Calculated properties

Task: estimate the revTPSS result for PdCoFe2 [P4mm, No. 99] (at the lattice parameters of Fe2CoNi).
Answer: density of electronic states g(E) within roughly 0.4 eV on either side of the Fermi level 0.896 states/eV per atom, degree of spin polarisation around EF -62.74 % and maximum site-projected spin moment 2.894 μB

Q: What does r²SCAN+rVV10 give for Cd4S2SeTe [Pmm2, No. 25]?
A: The density of electronic states g(E) within roughly 0.2 eV on either side of the Fermi level is 0.128 states/eV per atom.

Q: What does PBE+D3(BJ) give for BiMg2Br [R3m, No. 160]?
A: The formation enthalpy is -0.47 eV atom⁻¹.

Task: estimate the PET-MAD-S 1.6 (machine-learned potential) result for PtRu9 [P-6m2, No. 187].
Answer: lowest optical-branch frequency at the BZ center (negative for an imaginary mode) 45.27 1/cm

Task: estimate the PBE result for CuAu-I-type Ga2SbAs (+0.5% (001) biaxial strain) (remark: without LO-TO splitting).
Answer: highest phonon wavenumber at q = 0 (without LO–TO splitting) 217 1/cm

Task: estimate the PET-OMAD-S (machine-learned potential) result for Sn3Ge [P-4m2, No. 115] (-0.8% (001) biaxial strain).
Answer: lowest optical-branch frequency at the BZ center (negative for an imaginary mode) 38.79 1/cm

Task: estimate the PBE result for AlZnPt [F-43m, No. 216].
Answer: volume per atom 17.6 Å³ per atom

Task: estimate the PBEsol result for TiHf3O8 [P-42m, No. 111] (at the lattice parameters of Hf3ZrO8).
Answer: static k value 32.9

Task: estimate the r2SCAN result for Sn2FeNiSm [I-4m2, No. 119].
Answer: magnetization M 1.66 μB per atom

Q: What does RPBE give for β-Ge3N4 (remark: doubtful: it includes the strain energy of another functional's geometry)?
A: The relative energy vs. the I-43d polymorph is -59.37 meV/atom.

Task: estimate the r2SCAN result for S [P3121, No. 152] (remark: doubtful).
Answer: length of lattice vector a 4.657 Å

Q: What does PBE+D3(BJ) give for Mo2WTaSe8 [Pmm2, No. 25] (+2.4% (010) biaxial strain)?
A: The longest W–X distance (X = first-shell neighbor) is 2.557 Å and the out-of-plane strain normal to (010) is -0.870 %.

Task: estimate the PBEsol result for FeLiSb [P4/nmm, No. 129].
Answer: magnetization M 0.71 μB per atom

Task: estimate the PBE result for ZnMg6O7 [R-3m, No. 166] (remark: doubtful: it includes the strain energy of another functional's geometry).
Answer: formation enthalpy -2.52 eV atom⁻¹

Q: What does optB88-vdW give for CuAg2Co [P2/m, No. 10] (+1.6% biaxial strain parallel to (010), zero out-of-plane strain)?
A: The calculated electronic band gap is 0.00 eV.

Task: estimate the PBEsol result for AlTaN [P4/nmm, No. 129].
Answer: volume per atom 13.0 Å³ per atom

Q: What does PBEsol give for Cu2AuAl [Fm-3m] (remark: doubtful: the cell is unstable against strain in DFT)?
A: The elastic stiffness coefficient c11 is 144.2 GPa, the elastic stiffness coefficient c12 is 162.1 GPa and the elastic stiffness coefficient c44 is 72.67 GPa.

Task: estimate the PBEsol result for NbTiO4 [P-4m2, No. 115] (at a pressure of 1.5 GPa).
Answer: length of lattice vector a 3.443 Å, lattice parameter c 5.048 Å, ρ 5.683 g cm⁻³, average nearest-neighbor distance 1.960 Å, distance from oxygen to the closest atom in its first coordination shell 1.960 Å and longest O–X distance (X = first-shell neighbor) 1.960 Å

Q: What does PBE give for Si3Ge5 [P-43m, No. 215]?
A: The volume per atom is 22.5 Å³ per atom.

Task: estimate the rev-vdW-DF2 result for PbSi4CGe4 [R3m, No. 160].
Answer: volume per atom 20.9 Å³ per atom

Task: estimate the SevenNet-0 (machine-learned potential) result for Pd2GeBi [Cm, No. 8] (at a pressure of 5 GPa).
Answer: volume per atom 18.8 Å³ per atom

Q: What does PBEsol give for PbCdTe2 [R3m, No. 160] (at the lattice parameters of CdHgTe2)?
A: The average nearest-neighbor distance is 2.768 Å and the mean Pb-site bond distance (CN = 4) is 2.974 Å.

Task: estimate the PBE result for MnCoNi6 [Pmm2] (+3% uniaxial strain along [001]).
Answer: magnetization M 1.09 μB per atom

Task: estimate the PET-OMAD-S (machine-learned potential) result for SnRu4Si3 [R3, No. 146].
Answer: volume per atom 13.9 Å³ per atom

Task: estimate the PET-OMat-S (machine-learned potential) result for NaH [Fm-3m] (-1% biaxial strain in the (001) plane).
Answer: volume per atom 13.9 Å³ per atom
Experiment gives unstrained NaH (Fm-3m) a volume of 14.53 Å³/atom (diffraction).

Q: What does PBE give for Na2Se [P63/mmc] (at 0.5 GPa)?
A: The volume per atom is 23.0 Å³ per atom.
When Na2Se (Fm-3m) at ambient pressure is measured, the volume is 26.31 Å³/atom (diffraction).

Q: What does PET-OMat-S (machine-learned potential) give for 3R-CaSi2 (+2.4% (0001) biaxial strain)?
A: The E_strain is 11.94 meV/atom and the half-trace of the in-plane stress tensor (compression negative) is 3.337 GPa.

Q: What does LDA give for AuMn [Pm-3m, No. 221] (remark: not the ground state)?
A: The density of electronic states g(E) within roughly 0.2 eV on either side of the Fermi level is 0.785 states/eV per atom, the Fermi-surface average of vF is 5.058 10⁵ m/s, the degree of spin polarisation around EF is -56.32 % and the maximum site-projected spin moment is 3.580 μB.
As measured, AuMn (body-centred tetragonal, c/a < 1, P4/mmm) has an ordered moment of 4.2 μB (for Mn).

Task: estimate the PBE0@PBE result for MoSeTe [P-6m2, No. 187] (+1% (0001) biaxial strain).
Answer: calculated electronic band gap 1.63 eV

Q: What does LDA give for GeZrO3 [I4/m, No. 87] (at a pressure of 1 GPa)?
A: The average electron effective mass is 0.43 m0.

Q: What does r2SCAN give for MoTiN2 [P-6, No. 174] (+1.6% (0001) biaxial strain)?
A: The volume per atom is 10.8 Å³ per atom.

Q: What does HSE06@PBE give for SnSi5C6 [P3m1, No. 156] (-0.8% (0001) biaxial strain)?
A: The calculated electronic band gap is 1.55 eV.